When Pt1 Sn3 Te8 (P-3m1) is calculated with rVV10, the compression modulus is 47 GPa.
We ran PBE+D3(BJ) on ordered Ga0.5Al0.5As0.5Sb0.5 (R3m) and found that its compression modulus is 57 GPa.
We ran MACE-MPA-0 (machine-learned potential) on LaMn2SbBi (P3m1) and found that its compression modulus is 47 GPa.
When Al1 Ga1 N1 Sb1 (Pmc21) is calculated with PET-OMat-S (machine-learned potential), the compression modulus is 77 GPa.
We ran GGA-PBE on Mg2GeSiO6 (R3) and found that its compression modulus is 177 GPa.
In the lab, Rh (Fm-3m) shows a bulk modulus of 270.4 GPa (measurement temperature between 1 and 300 K). We ran PET-OMat-S (machine-learned potential) on Rh (Fd-3m) and found that its compression modulus is 214 GPa.
When B3 Ga1 P4 (P-43m) is calculated with GGA-PBE, the compression modulus is 131 GPa.
Experimentally, Pb1 S1 (galena, Fm-3m) has a bulk modulus of 58.6 GPa (single crystal, 298 K, adiabatic). When Pb1 S1 (P63/mmc) (started as NiAs type) is calculated with rev-vdW-DF2, the compression modulus is 55 GPa.
When Mo1 S4 Ti1 (P-6m2) is calculated with GFN1-xTB (tight binding) (remark: doubtful: it relaxed to a cell whose proportions differ from the given one's by over 8%), the compression modulus is 54 GPa.
When Al3 Mo5 (I4/mcm) is calculated with PET-OMat-S (machine-learned potential), the compression modulus is 185 GPa.
As measured, BaSi2 (Pnma) has a bulk modulus of 27.9 GPa. We ran PET-OMat-S (machine-learned potential) on EuGe2-type BaSi2 and found that its compression modulus is 49 GPa.
We ran PET-MAD-S 1.6 (machine-learned potential) on Al1 Nb2 Ta1 W4 (P4/mmm) and found that its compression modulus is 208 GPa.
We ran MACE-MPA-0 (machine-learned potential) on As2 Cu1 Mg1 Sr1 (P3m1) and found that its compression modulus is 49 GPa.
When ordered Al1.5In0.5O3 (R3) is calculated with SevenNet-l3i5 (machine-learned potential), the compression modulus is 202 GPa.
We ran SevenNet-0 (machine-learned potential) on O4 Ta1 Y1 (Cmmm) and found that its compression modulus is 164 GPa.
When Ir1 Pt1 Re1 V1 (Pmm2) is calculated with PET-MAD-S 1.6 (machine-learned potential), the compression modulus is 257 GPa.
When N3 Ti1 Zr2 (P-3m1) is calculated with GGA-PBEsol, the compression modulus is 273 GPa.
As measured, Al (Fm-3m) has a bulk modulus of 70 GPa (typical value). We ran SCAN on Al (Fm-3m) and found that its compression modulus is 79 GPa.
We ran PET-MAD-S 1.6 (machine-learned potential) on ordered KCdP0.5Sb0.5 (P3m1) and found that its compression modulus is 22 GPa.
We ran RPBE on ordered CuIn0.5Al0.5O2 (P-3m1) and found that its compression modulus is 127 GPa.
When As1 B1 In1 P1 (R3m) is calculated with PET-OMat-S+D3(BJ) (machine-learned potential), the compression modulus is 77 GPa.
When chalcopyrite ZnGeAs2 (I-42d) is calculated with GGA-PBEsol, the compression modulus is 68 GPa.
When ordered HgSe0.5Te0.5 (P3m1) is calculated with GGA-PBE, the compression modulus is 37 GPa.
When Ba2 Cl2 K1 P1 (P-6m2) is calculated with PET-OMat-S (machine-learned potential), the compression modulus is 22 GPa.
When Mg1 O3 Sn1 (R3m) is calculated with rigid-ion Morse (force field) (remark: doubtful: the cell is unstable against strain in DFT), the compression modulus is 129 GPa.
We ran MACE-MPA-0 (machine-learned potential) on ordered Sc0.5In0.5N (P3m1) and found that its compression modulus is 110 GPa.
When CrB-type ThRh is calculated with MACE-MPA-0 (machine-learned potential), the compression modulus is 116 GPa.
We ran GGA-PBE on Ru2 Ta1 Ti1 (P4/mmm) and found that its compression modulus is 231 GPa.
When As5 La1 Y4 (R-3m) is calculated with SevenNet-0 (machine-learned potential), the compression modulus is 71 GPa.
We ran PET-MAD-S 1.6 (machine-learned potential) on ordered Ta0.5Nb0.5N (P-6m2) and found that its compression modulus is 283 GPa.
In the lab, Bi2 Te3 (R-3m) shows a bulk modulus of 32.5 GPa (alpha, rhombohedral tetradymite). When Bi2 Te3 (R-3m) is calculated with GFN1-xTB (tight binding), the compression modulus is 63 GPa.
We ran PET-OMat-S (machine-learned potential) on ordered CoNiSi0.75Ge0.25 (Pm) and found that its compression modulus is 200 GPa.